DFT results

BaZrO3 (space group I4/mcm), +6.75% shear strain between [100] and [001] | DD-r2SCANH | calculated band gap 5.28 eV; vs experimental value: unstrained BaZrO3 (cubic perovskite, Pm-3m): band gap = 5.3 eV
Ag3HfBr7 (space group Cm, No. 8) | SevenNet-l3i5 (machine-learned potential) | formation energy -0.90 eV/atom
Sr4Cu4TeSSe4 (space group P-1) | r²SCAN | density 4.994 g/cm³ | mean distance to the nearest neighbour 2.581 Å | lattice constant a 6.211 Å | lattice constant b 7.370 Å | lattice constant c 9.064 Å | mean distance from the Sr site to its first shell of neighbours 3.294 Å
CoPtAgAl3 (space group I4/mmm, No. 139) | PBEsol (remark: without LO-TO splitting) | highest zone-center phonon frequency 347 cm-1
fcc argon, -0.8% biaxial strain in the (111) plane | LDA | energy relative to the unstrained cell 0.192 meV/atom | mean in-plane stress, positive in tension -0.132 GPa
CsLi3Ta4S12 (space group Im-3, No. 204) | HSE06 | onset of strong absorption (10 per μm) 0.718 eV | reflectance at 589 nm 42.03 % | refractive index at 589 nm 3.745 | extinction coefficient at 589 nm 1.823 | refractive index at 193 nm 1.674 | extinction coefficient at 193 nm 0.919
Sr2Au2Bi (space group Immm, No. 71) | r²SCAN | density of states within about 0.2 eV of the Fermi level 0.377 states/eV per atom
delafossite CuGaO2 (space group R-3m) | PET-MAD-S 1.6 (machine-learned potential) | volume 10.9 Å³/atom; vs experimental value: volume = 11.32 Å³/atom (diffraction)
Nb3GaN (space group Cmcm, No. 63), +0.8% biaxial strain in the (001) plane | r2SCAN+SOC | calculated band gap 0.00 eV
GeBiSbSe4 (space group Pm, No. 6), Pm order with 67% unlike pairs | r2SCAN+rVV10 | lattice constant a 6.984 Å | lattice constant b 4.030 Å | lattice constant c 13.47 Å | density 6.398 g/cm³ | mean distance to the nearest neighbour 2.776 Å | β of the conventional cell 99.97 °
Ba3Ga4Ge2 (space group C2/m, No. 12) | MACE-MPA-0 (machine-learned potential) | volume 28.2 Å³/atom
SrMnNiAs2 (space group I-4m2, No. 119) | r²SCAN | density of states within about 0.2 eV of the Fermi level 0.476 states/eV per atom | spin polarisation near the Fermi level 66.77 % | shear modulus (Hill average) 27.50 GPa | Young's modulus (Hill average) 71.60 GPa | elastic constant C11 120.4 GPa | elastic constant C12 28.08 GPa
IrTeBr (space group C2/m) | rev-vdW-DF2 | formation energy -0.31 eV/atom
Al5P2AsSb2 (space group R3m, No. 160), R3m order with 21% unlike pairs | PET-MAD-S 1.6 (machine-learned potential) | transverse speed of sound in a polycrystal 3.198 km/s | elastic Debye temperature 365.0 K
Ca2Rh (space group I4/mcm) | PBEsol | volume 24.7 Å³/atom
aluminum monosulfide (space group I4/mmm, No. 139) | PBEsol | volume 17.1 Å³/atom
LaGaN2 (space group P3121) | DD-r2SCANH | calculated smallest direct gap 4.253 eV
Co4CuSe8 (space group F-43m, No. 216), -0.5% biaxial strain in the (111) plane | PBEsol | density of states within about 0.4 eV of the Fermi level 0.536 states/eV per atom | energy relative to the unstrained cell 0.172 meV/atom | mean in-plane stress, positive in tension -0.336 GPa
Nb8Co4SnSb3 (space group Cm), -1.2% biaxial strain in the (100) plane | MACE-MPA-0 (machine-learned potential) | energy relative to the unstrained cell 3.201 meV/atom | mean in-plane stress, positive in tension -2.541 GPa
Mn4Co8ZnIn3 (space group Pm-3m, No. 221), +1% biaxial strain in the (110) plane | vdW-DF2 | density of states within about 0.4 eV of the Fermi level 0.954 states/eV per atom | spin polarisation near the Fermi level 32.08 % | largest spin moment on one atom 3.032 μB
Ni5AlSe2 (space group I4/mmm), +0.75% biaxial strain in the (001) plane | vdW-DF-cx | density of states within about 0.2 eV of the Fermi level 0.583 states/eV per atom
NaCrTe2 (space group P-3m1, No. 164) | RPA@r2SCAN (remark: doubtful: it includes the strain energy of another functional's geometry) | formation energy -0.72 eV/atom
B2 plutonium monoselenide | optB86b-vdW | net magnetic moment 2.97 μB/atom
CsKUBr6 (space group F-43m, No. 216) | r²SCAN | volume 37.6 Å³/atom
Li7TaO6 (space group R3) | DD-r2SCANH | calculated band gap 7.58 eV
VSe (space group Cmcm), +1.5% uniaxial strain along [010] | MACE-MPA-0 (machine-learned potential) (remark: doubtful: it relaxed to a cell whose proportions differ from the given one's by over 8%) | volume 17.9 Å³/atom; vs experimental value: unstrained VSe (P63/mmc): volume = 16.59 Å³/atom (diffraction)
C4F12O5Sb2 (space group C2/c, No. 15), at 3 GPa | HSE06+D3(BJ) | calculated band gap 6.20 eV
MgLa2TiO6 (space group R-3, No. 148) | r²SCAN | calculated band gap 3.71 eV
CuBr3 (space group R-3m), on the lattice of AgBr3 | LDA | calculated band gap 0.00 eV
Sn3Ge3Se5Te (space group P4mm, No. 99) | LDA | calculated band gap 0.27 eV
CaIn2Te4 (space group I422, No. 97), -3% biaxial strain in the (001) plane | r²SCAN | hole mass (harmonic mean over directions) 0.446 m_e | energy relative to the unstrained cell 11.49 meV/atom | mean in-plane stress, positive in tension -1.858 GPa
Y2ScAlO6 (space group R-3, No. 148) | MN15-L | onset of strong absorption (10 per μm) 6.235 eV | reflectance at 589 nm 11.31 % | refractive index at 589 nm 2.013 | extinction coefficient at 589 nm 0.000 | refractive index at 193 nm 3.004 | extinction coefficient at 193 nm 0.336